First-principles data

ZnIn2SeS3 in Cm by SevenNet-0 (machine-learned potential) (remark: without LO-TO splitting) → highest Γ-point phonon frequency 283 cm^-1
lanthanum manganese zinc nitride (La6MnZnN2) in I4/mmm, under biaxial strain of +2.4% in the (110) plane by PBEsol (remark: without LO-TO splitting) → highest Γ-point phonon frequency 344 cm^-1
IF3 in Cmc21 by r2SCAN+D3(BJ) (remark: doubtful; without LO-TO splitting) → highest Γ-point phonon frequency 610 cm^-1
zirconium titanium silicide (Zr3TiSi4) in Pm by PBEsol (remark: without LO-TO splitting) → highest Γ-point phonon frequency 418 cm^-1
3R-WS2 in R3m by rVV10 (remark: without LO-TO splitting) → highest Γ-point phonon frequency 412 cm^-1; vs expt.: WS2 (P63/mmc): highest zone-centre phonon = 438 cm⁻¹ (at 300 K, by infrared reflectance, on a pressed pellet)
AuCuZn4 in C2/m by PBEsol (remark: without LO-TO splitting) → highest Γ-point phonon frequency 208 cm^-1
intermetallic Mn3Pt2 in P4/mmm, +2% [100] uniaxial strain by PBEsol (remark: not the ground state; doubtful; without LO-TO splitting) → highest Γ-point phonon frequency 262 cm^-1
indium aluminum phosphide (In3Al2P5) in R3m by r2SCAN (remark: without LO-TO splitting) → highest Γ-point phonon frequency 448 cm^-1
scandium indium nitride (ScInN2) in Pmmn, -2% [001] uniaxial strain by PBEsol (remark: without LO-TO splitting) → highest Γ-point phonon frequency 585 cm^-1
Zr2P2O in C2/m by PBEsol (remark: without LO-TO splitting) → highest Γ-point phonon frequency 600 cm^-1
Ca4SiGe in R-3m by PBEsol (remark: without LO-TO splitting) → highest Γ-point phonon frequency 231 cm^-1
NaAgCdSiO4 in I-4 by SevenNet-l3i5 (machine-learned potential) (remark: without LO-TO splitting) → highest Γ-point phonon frequency 823 cm^-1
lanthanum copper germanide (La2CuGe) in Fm-3m by PBEsol (remark: without LO-TO splitting) → highest Γ-point phonon frequency 140 cm^-1
cesium lithium cadmium oxide (CsLiCdO2) in C2/m by MACE-MPA-0 (machine-learned potential) (remark: without LO-TO splitting) → highest Γ-point phonon frequency 459 cm^-1
Rb2WOCl5 in I4mm, +1.5% [001] uniaxial strain by r2SCAN (remark: without LO-TO splitting) → highest Γ-point phonon frequency 969 cm^-1
intermetallic SrNiZnGa in R3m by r2SCAN (remark: without LO-TO splitting) → highest Γ-point phonon frequency 232 cm^-1
AgCuIn2Bi2 in F222 by r2SCAN (remark: without LO-TO splitting) → highest Γ-point phonon frequency 135 cm^-1
δ-tungsten mononitride by SevenNet-0 (machine-learned potential) (remark: without LO-TO splitting) → highest Γ-point phonon frequency 309 cm^-1
Sc2GaN3 in C2/m by PET-OMAD-S (machine-learned potential) (remark: without LO-TO splitting) → highest Γ-point phonon frequency 692 cm^-1
intermetallic CaRu2Al3 in P4/mmm by PET-OMAD-S (machine-learned potential) (remark: without LO-TO splitting) → highest Γ-point phonon frequency 394 cm^-1
CaAgSeBr in R-3m by HSE06+D3 (remark: without LO-TO splitting) → highest Γ-point phonon frequency 243 cm^-1
Ga2AlPSb2 in I-4m2, using the Ga2AlAsSb2 cell parameters by PBEsol (remark: without LO-TO splitting) → highest Γ-point phonon frequency 269 cm^-1
O1-nickel dioxide in P-3m1, -0.75% [1-100] uniaxial strain by r2SCAN+D3(BJ) (remark: without LO-TO splitting) → highest Γ-point phonon frequency 682 cm^-1
barium lead telluride (BaPb3Te4) in Cmmm by PBEsol (remark: without LO-TO splitting) → highest Γ-point phonon frequency 113 cm^-1
In5As3Sb2 in Imm2 by r2SCAN (remark: without LO-TO splitting) → highest Γ-point phonon frequency 218 cm^-1
CuInAl3GaO8 in R3m, under biaxial strain of -1.5% in the (0001) plane by HSE06 (remark: without LO-TO splitting) → highest Γ-point phonon frequency 805 cm^-1
Sn2GeSi5 in P3m1, under biaxial strain of +1.6% in the (0001) plane by PET-OMat-S (machine-learned potential) (remark: without LO-TO splitting) → highest Γ-point phonon frequency 440 cm^-1
beta-tellurium trioxide, (11-20)-plane biaxial strain: -4.5%, cell clamped out of plane by r2SCAN (remark: without LO-TO splitting) → highest Γ-point phonon frequency 906 cm^-1
intermetallic W3Pd in Pm-3n by PBEsol (remark: without LO-TO splitting) → highest Γ-point phonon frequency 248 cm^-1
CoGe2 in Cmce, +5.4% shear strain between [001] and [100] by PBEsol (remark: without LO-TO splitting) → highest Γ-point phonon frequency 302 cm^-1
scandium nitride in P-6m2 by LDA (remark: without LO-TO splitting) → highest Γ-point phonon frequency 346 cm^-1; vs expt.: ScN (Fm-3m): highest zone-centre phonon = 340.7 cm⁻¹ (film, spectroscopic ellipsometry)
intermetallic Ni5In in P-62m by PBEsol (remark: without LO-TO splitting) → highest Γ-point phonon frequency 279 cm^-1